Computed values

crystal	symmetry	case	theory	remark	atomic volume [Å3/atom]	lab value
ordered Ba0.25Ca0.75Ge2	#155	-	PET-MAD-S 1.6 (machine-learned potential)	-	25	-
InCu2	#63	P = 8 GPa	PET-MAD-S 1.6 (machine-learned potential)	-	14	-
ZnGa2S4 (zinc thiogallate)	#111	-	AM05	-	20	-
MoWSnTe6	#8	-	rVV10	-	29	-
CdGa2O4 (cadmium gallate)	#111	+1.2% isotropic strain within the (001) plane	PBEsol	-	14	-
MnO	P42/mmc	-	HSE06	not the ground state; doubtful	13	MnO (Fm-3m): volume 10.98 Å³/atom (diffraction)
GaNi3Ba2	#25	-	BEEF-vdW	-	24	-
Cu3Au-type Ir3Nb	-	-	PET-OMAD-S (machine-learned potential)	-	15	volume 14.72 Å³/atom (diffraction)
Cu2Te2S	#12	-	N12	-	22	-
Fe2YSiP	#107	-	MACE-MPA-0 (machine-learned potential)	-	14	-
ordered Ga0.2Al0.8As	#119	-	PBEsol	-	23	-
ordered Ba0.5Sr0.5I0.5Cl1.5	#160	-	r2SCAN	-	35	-
AgSiP	#160	-	vdW-DF3-opt2	-	21	-
ZnBeO2	#122	-	r2SCAN	-	9	-
Mo2NbSe2Te4	#156	P = 4.5 GPa	rVV10	-	24	-
WMgS4	#13	-	HSE06	-	20	-
ordered MgLaLiSi1.5Ge0.5	#5	-	HSE06	-	21	-
ordered Cd2Ta0.5Nb0.5N3	#5	-	vdW-DF3-opt1	-	15	-
ScPtNiZn	F222	-	MACE-MPA-0 (machine-learned potential)	-	15	-
wurtzite zinc(II) selenide	#186	uniaxial [11-20] strain of +0.5%	PBEsol+U	-	23	unstrained ZnSe (P63mc): volume 22.39 Å³/atom (diffraction)
GaIn2PSb2	#119	-	PBEsol	-	29	-
Rb4HCl2Br	#10	uniaxial [100] strain of -1%	r2SCAN	-	36	-
Al3PSb2	#119	-	PBEsol	-	26	-
Mo (molybdenum)	#229	-1.6% isotropic strain within the (110) plane	r2SCAN+D3(BJ)	-	15	unstrained Mo (Im-3m): volume 15.58 Å³/atom (diffraction)
Mg6ZrS8	Fm-3m	-	r2SCAN	-	19	-
ordered Sr0.25Ca0.75AuP	#12	-	r2SCAN+SOC	-	21	-
fluorite-type barium fluoride	-	-	PET-OMat-S (machine-learned potential)	-	21	volume 19.86 Å³/atom (diffraction)
NiTiSi2	#129	-	r2SCAN	-	13	-
TlLi2AsI6	#148	-	r2SCAN	-	38	-
Al2InPSb2	#156	-	PET-MAD-S 1.6 (machine-learned potential)	-	28	-
AgBSe2	#9	P = 4 GPa	PET-OMAD-S (machine-learned potential)	-	19	-
AlGaInSbP4	#6	-	HSEsol	-	23	-